Calculations on V5Al4 (I4/mmm, no. 139) with r²SCAN yield an atomic volume of 14.1 Å³/atom.
Calculations on Ti2Ru3Ga (P4/mmm, no. 123) with PET-OMat-S (machine-learned potential) yield an atomic volume of 14.4 Å³/atom.
Calculations on Au3Ag2In2 (C2/m, no. 12) with MACE-MPA-0 (machine-learned potential) yield an atomic volume of 20.2 Å³/atom.
Calculations on bcc Ta with PBEsol yield an atomic volume of 17.7 Å³/atom. As measured, Ta (Im-3m) has a volume of 18.06 Å³/atom (diffraction).
With PBEsol, we obtain for LiGaS2 (Cm, no. 8) an atomic volume of 17.8 Å³/atom. Measurements on LiGaS2 (Pna21) find a volume of 20.01 Å³/atom (diffraction).
Calculations on Ti5Sb (Cmmm, no. 65) with r²SCAN yield an atomic volume of 17.7 Å³/atom.
Calculations on Fe2RuB3 (R32, no. 155) with rVV10 yield an atomic volume of 9.0 Å³/atom.
Calculations on Ba2Zn (I4/mcm) with SevenNet-l3i5 (machine-learned potential) yield an atomic volume of 43.3 Å³/atom.
Calculations on YWB4 (Pbam, no. 55) with r²SCAN yield an atomic volume of 10.6 Å³/atom.
With HSE06, we obtain for W2Pd (P4/nmm, no. 129) an atomic volume of 15.4 Å³/atom.
With PET-OMat-S (machine-learned potential), we obtain for AuSnSb2 (Cmmm, no. 65) an atomic volume of 26.7 Å³/atom.
Calculations on La3SnSb2 (Immm, no. 71) with r²SCAN yield an atomic volume of 35.4 Å³/atom.
Calculations on CaLaGeSn (C2) with PBEsol yield an atomic volume of 27.7 Å³/atom.
With SevenNet-0 (machine-learned potential), we obtain for Zr4CoNi3Ge4 (I-42m) an atomic volume of 15.9 Å³/atom.
Calculations on ZrTa3Al2C2 (P3m1, no. 156) with r²SCAN yield an atomic volume of 14.9 Å³/atom.
Calculations on MnAu8Cu2 (C2/m) with PBEsol yield an atomic volume of 15.8 Å³/atom.
With r²SCAN, we obtain for BaRhO6I (P312, no. 149) an atomic volume of 15.3 Å³/atom.
With HSE06, we obtain for Pb2CdSnTe4 (R3m) an atomic volume of 32.2 Å³/atom.
Calculations on ordered HgSe0.25S0.75 (Pm, no. 6) with rev-vdW-DF2 yield an atomic volume of 25.5 Å³/atom.
With r²SCAN, we obtain for VRuNi2Si5 (Imm2) an atomic volume of 13.7 Å³/atom.
Calculations on HfSn2S2Te4 (Cm, no. 8) with rev-vdW-DF2 yield an atomic volume of 29.0 Å³/atom.
Calculations on Au2Sn3 (R-3c) with PBEsol yield an atomic volume of 24.5 Å³/atom.
Calculations on beta-cristobalite SiO2 (I-42d, no. 122) with HSE06 yield an atomic volume of 15.5 Å³/atom. When SiO2 (P3221) is measured, the volume is 12.57 Å³/atom (diffraction).
Calculations on Ta4Ag7PdCu4 (I4mm, no. 107) with r²SCAN yield an atomic volume of 15.7 Å³/atom.
With r²SCAN, we obtain for Zr4CN (I41md, no. 109) an atomic volume of 16.6 Å³/atom.
Calculations on Al5Ga3As6Sb2 (Cm, no. 8) with MACE-MPA-0 (machine-learned potential) yield an atomic volume of 25.0 Å³/atom.
Calculations on CuAgZnSiS2Te2 (C2) with PBEsol yield an atomic volume of 22.9 Å³/atom.
With r²SCAN, we obtain for ordered In0.5Al1.5O3 (Cm, no. 8) an atomic volume of 10.1 Å³/atom.
With PBEsol, we obtain for In2GaAl2Sb5 (I-4m2, no. 119) an atomic volume of 31.2 Å³/atom.
With r²SCAN, we obtain for HfRhSi (Pnma, no. 62) an atomic volume of 15.6 Å³/atom.
With PET-OMAD-S (machine-learned potential), we obtain for LaY2ScIn4 (R-3m, no. 166) an atomic volume of 25.6 Å³/atom.
With PBEsol, we obtain for KLiPdCl6 (P312) an atomic volume of 26.2 Å³/atom.